First-principles data

PtCoOSe (R3m) / PBE / softest optical mode frequency at q = 0 (negative if unstable) 104.5 cm⁻¹
PtCu4(10-11) surface (R-3m), 9.0 Å thick layer / LDA / calculated E_gap 0.00 eV
Hg2SSe (P3m1), substitutional Sb on the Hg site (Sb_Hg) (next to 1 S and 3 Se), sublattice concentration 1/16 / AM05 / calculated electronic gap between occupied and empty levels 0.000 eV
wurtzite AlP (P63mc), (10-10) surface, 16.7 Å film / AM05 / E_vac − E_CBM 3.71 eV
GaAlPSb (R3m) / PET-MAD-S 1.6 (machine-learned potential) / elastic stiffness c44 27.97 GPa
TlGaTe2(100) surface (I4/mcm), 12.5 Å thick layer / r2SCAN / calculated E_gap 1.01 eV; vs expt.: bulk TlGaTe2 (I4/mcm): band gap 0.84 eV (thermal gap from electrical transport)
Si4Sn3Ge (Pm) / GFN1-xTB (tight binding) / VRH shear modulus G 21.29 GPa / aggregate Young's modulus Y (VRH) 57.75 GPa / maximum zone-centre vibrational frequency of the computational cell 491.5 cm⁻¹ / energy relative to the composition-weighted average of SiGe and SiSn in their Pm forms -73.18 meV per atom
SiO2 (P1), substitutional N on the O site (N_O) (site 6 of 8), sublattice concentration 1/16 / r2SCAN (remark: doubtful: it includes the strain energy of another functional's geometry) / substitutional energy 5.19 eV